DFT results

Task: estimate the HISS+SOC result for Li2Hg2PSb (R3m, rhombohedral) (-1% uniaxial strain parallel to [1-100]).
Answer: V/N 21 A^3/atom

Q: What does GGA-PBEsol give for W3MoN4 (P3m1, trigonal)?
A: The V/N is 12 A^3/atom.

Task: estimate the HSE result for diantimony pentoxide (Sb2O5) (C2/c, monoclinic).
Answer: V/N 11 A^3/atom
In the lab, Sb2O5 (C2/c) shows a volume of 11.37 Å³/atom (diffraction).

Task: estimate the HSE result for Ag2GaAlSe4 (I-42m, tetragonal).
Answer: V/N 25 A^3/atom